With r2SCAN meta-GGA, we obtain for the MoBiO<sub>4</sub>(1 -1 0) surface [P-1] a surface energy of 0.47 J/m².

With r2SCAN meta-GGA, we obtain for Bi<sub>2</sub>TcSc<sub>6</sub> [P-62m] a net moment of 0.00 μB per atom.

With r2SCAN meta-GGA, we obtain for WGdBa<sub>2</sub>O<sub>6</sub> [Fm-3m] an energy of formation of -3.08 eV per atom.

Calculations on CuYSi [P6<sub>3</sub>/mmc] with DFT (PBEsol) yield a net moment of 0.00 μB per atom.

Calculations on BaGeTeO<sub>6</sub> [P312] with Boltzmann equation in r2SCAN yield a share of the lattice thermal conductivity that is tunnelling between modes at 300 K by the Boltzmann equation in r2SCAN of 2.17 %, a ratio of the best direction's lattice thermal conductivity to the worst's at 300 K by the Boltzmann equation in r2SCAN of 2.19, a lattice thermal conductivity in its worst direction at 300 K by the Boltzmann equation in r2SCAN of 4.61 W/(m K), a mean width of the phonons, as a share of their frequency, at 300 K by the Boltzmann equation in r2SCAN of 1.11 %, a mean lattice thermal conductivity at 300 K by the Boltzmann equation in r2SCAN of 8.27 W/(m K) and a mean lattice thermal conductivity in r2SCAN at 300 K in grains of 20 nm of 3.73 W/(m K).

Experimentally, BaSiO3 (P212121) has a formation enthalpy of -1623.6 kJ/mol, or -3.3655 eV/atom (298 K). With r2SCAN meta-GGA, we obtain for BaSiO<sub>3</sub> [P-1] an energy of formation of -3.21 eV per atom.

In experiments on ZnSnAsP (alloy, I-42d), the thermal conductivity is 2.3 W/(m K) (300 K, flash thermal diffusivity). With r2SCAN+rVV10, we obtain for ZnSnAsP [I212121] a lattice thermal conductivity along a at 300 K by the Boltzmann equation in r2SCAN of 24.48 W/(m K), a lattice thermal conductivity along b at 300 K by the Boltzmann equation in r2SCAN of 25.81 W/(m K), a lattice thermal conductivity along c at 300 K by the Boltzmann equation in r2SCAN of 23.29 W/(m K), a free path beyond which half of the heat is carried at 300 K by the Boltzmann equation in r2SCAN of 713.8 nm, a mean lattice thermal conductivity with one isotope of each element at 300 K by the Boltzmann equation in r2SCAN of 25.38 W/(m K) and a share of the heat-carrying phonons' scattering that is by four-phonon collisions at 300 K by the Boltzmann equation in r2SCAN of 11.7 %.

Calculations on La3GaO6 [Cmc21] with MPB, on r2SCAN with the gap of HSE06 yield a least pitch of two waveguides at 532 nm of 1008 nm.